Calculated properties

We ran PBEsol, with HSE06's band energies on RbSnP (space group No. 186) and found that its weighted hole mobility, the mobility times the density-of-states mass to the power 3/2 is 73 cm²/(V s) and its hole mobility in the basal plane, where the crystal is tetragonal, trigonal or hexagonal is 38 cm²/(V s). We ran r²SCAN, for the best-conducting or the mean polarisation on Er₄SiTe₃ (space group No. 65) (remark: above a zero of ε1 at 1.34 eV that is too damped to count) and found that its energy of the lowest plasmon for the best-conducting or the mean polarisation is 16.28 eV. When Ba₄Ga₂O₇ (space group No. 14) is calculated with MPB, on r²SCAN with the gap of HSE06, the shortest wavelength at which a waveguide's dispersion is anomalous is 634 nm. We ran derived from first-order quasi-harmonic phonons in HSE06 (with r²SCAN's k-mesh correction) on Ca₂LaTaO₆ (space group No. 7) and found that its thermoelastic relaxation strength at 300 K by HSE06 is 11.67 parts per thousand. We ran HSE06 on Li₂MgTiO₄ (space group No. 119) and found that its volume is 9 Å³ per atom. When Ba₄SnSb (space group No. 107) is calculated with r²SCAN, the width of the hyperbolic range of photon energy is 0.00 eV, the chroma C* is 5, the lightness L* is 65, the redness a* is 4, the yellowness b* is -3 and the least plasma energy over polarisations is 0.59 eV. We ran r²SCAN on ScGa₃N₄ (space group No. 8) and found that its electronic permittivity by r2SCAN is 5.77. When K₂Ce₂S₅ (space group No. 64) is calculated with r²SCAN+rVV10, the density is 3.83 g/cm³, the energy above competing phases is 41 meV/atom and the cohesive energy is 4.78 eV/atom. We ran HSE06 on ZnBe2Se3 (space group Cmc21) and found that its computed least direct gap is 4.16 eV. When Mg₅In₃ (space group No. 65) (spin-orbit: if heavy) is calculated with phonons alone in r²SCAN, at 300 K, the phonon-limited resistivity at 300 K in r2SCAN, with any correction for spin-orbit coupling is 8.47 μΩ cm and the mean free path of electrons at 300 K in r2SCAN, with any correction for spin-orbit coupling is 12.9 nm. When 2H-CuAlO2 (space group P63/mmc) is calculated with r²SCAN+U+rVV10, the volume is 10 Å³ per atom. As measured, CuAlO2 (P63/mmc) has a volume of 9.99 Å³/atom (diffraction). We ran r²SCAN on MgZrNi₄ (space group No. 216) and found that its volume is 13 Å³ per atom. We ran r²SCAN on LiY₄Al₃ (space group No. 139) and found that its mean ε2 of the transitions between bands from 800 to 2500 nm is 25.4, its mean absorption of a small sphere in water from 700 to 1350 nm is 3.9 μm² per μm³ and its mean absorption of a small sphere in water from 400 to 700 nm is 15.4 μm² per μm³. When Na₃Tl₄ (space group No. 166) is calculated with r²SCAN, the volume is 29 Å³ per atom. When the (103) face of CaGa₂SnAs₄ (space group No. 121) is calculated with r²SCAN+rVV10, the ionization energy is 4.6 eV. When Ca₂Hf₇O₁₆ (space group No. 148) is calculated with r²SCAN, the formation energy is -3.7 eV per atom. When Ba₂RhPd (space group No. 194) is calculated with rev-vdW-DF2 (remark: the magnetic order is undecided), the largest atomic moment is 0.03 μB, the magnetisation is 0.04 T and the size of the spin polarisation at Fermi level is 29 %. We ran r²SCAN+rVV10 on InTe₃ (space group No. 63) and found that its volume is 31 Å³ per atom. We ran r²SCAN on ZrTaB₄ (space group No. 191) and found that its bulk modulus is 278 GPa. When Ga₃PSe₃ (space group No. 31) is calculated with HSE06, the computed least direct gap is 1.66 eV. When ZnGeAsP (space group No. 24) is calculated with Boltzmann equation in r²SCAN, the share of the lattice thermal conductivity that is tunnelling between modes at 300 K by the Boltzmann equation in r2SCAN is 0.43 %, the ratio of the best direction's lattice thermal conductivity to the worst's at 300 K by the Boltzmann equation in r2SCAN is 1.05, the lattice thermal conductivity in its worst direction at 300 K by the Boltzmann equation in r2SCAN is 22.28 W/(m K), the mean width of the phonons, as a share of their frequency, at 300 K by the Boltzmann equation in r2SCAN is 0.74 % and the mean lattice thermal conductivity in r2SCAN at 300 K is 22.66 W/(m K). We ran r²SCAN on Ga₄TiO₈ (space group No. 12) and found that its lattice thermal conductivity along a at 300 K by the Boltzmann equation in r2SCAN is 5.44 W/(m K), its lattice thermal conductivity along b at 300 K by the Boltzmann equation in r2SCAN is 16.97 W/(m K), its lattice thermal conductivity along c at 300 K by the Boltzmann equation in r2SCAN is 7.49 W/(m K), its free path beyond which half of the heat is carried at 300 K by the Boltzmann equation in r2SCAN is 34.1 nm, its mean lattice thermal conductivity with one isotope of each element at 300 K by the Boltzmann equation in r2SCAN is 10.19 W/(m K) and its share of the heat-carrying phonons' scattering that is by four-phonon collisions at 300 K by the Boltzmann equation in r2SCAN is 11.1 %. When AuGeTe (space group No. 31) is calculated with r²SCAN+rVV10, the computed band gap is 0.0 eV. When 312 MAX phase Ti₃SnC₂ is calculated with r²SCAN, the ratio of the second-greatest to the greatest of the three principal plasma energies is 1, the share of sunlight that a flat surface absorbs is 47 %, the transmittance of daylight through a film 200 nm thick is 0.00 %, the plasmonic quality −ε1/ε2 at 555 nm is 0.00, the reflectance at 555 nm is 48 % and the contrast of the reflectance between polarisations at 555 nm is 6 points. When WZ InP is calculated with r²SCAN with independent particles and HSE06's gap, where absorption reaches 1 per μm, the photon energy at which absorption reaches 1 per μm is 1.75 eV. When Fe₇Co (space group No. 229) is calculated with r²SCAN, the volume is 12 Å³ per atom. When MgTi4N5 (space group Immm) is calculated with PBEsol, the phonon-limited resistivity at 300 K along the best direction is 21.23 μΩ cm, the ratio of the highest to the lowest resistivity by direction is 2.19, the phonon-limited resistivity at 77 K by Ziman's formula is 1.81 μΩ cm, the rise of the phonon-limited resistivity with temperature at 300 K is 0.451 % per K, the Drude lifetime of the electrons at 300 K is 6.8 fs and the plasma energy in PBEsol is 5.14 eV. When CaCuSn (space group No. 44) is calculated with r²SCAN, the volume is 22 Å³ per atom. When CaMg₄Cd₂ (space group No. 136) is calculated with r²SCAN, the London penetration depth without defects in r2SCAN, with any correction for spin-orbit coupling is 50 nm, the coherence length without defects in r2SCAN, with any correction for spin-orbit coupling is 2023 nm, the product of λ and the phonons' mean square energy in r2SCAN, with any correction for spin-orbit coupling is 101 meV² and the logarithmic mean energy of the phonons that couple in r2SCAN, with any correction for spin-orbit coupling is 10.1 meV. When CaCd₃O₄ (space group No. 65) is calculated with HSE06 with spin-orbit coupling where it matters, averaged at 300 K, over all directions, the mean hole mass in HSE06 is 0.84 mₑ. We ran r²SCAN on HfVF₆ (space group No. 225) and found that its shear modulus is 36 GPa and its Young's modulus is 94 GPa. When CuPtSbS₃ (space group No. 19) is calculated with r²SCAN+rVV10, the computed band gap is 0.7 eV.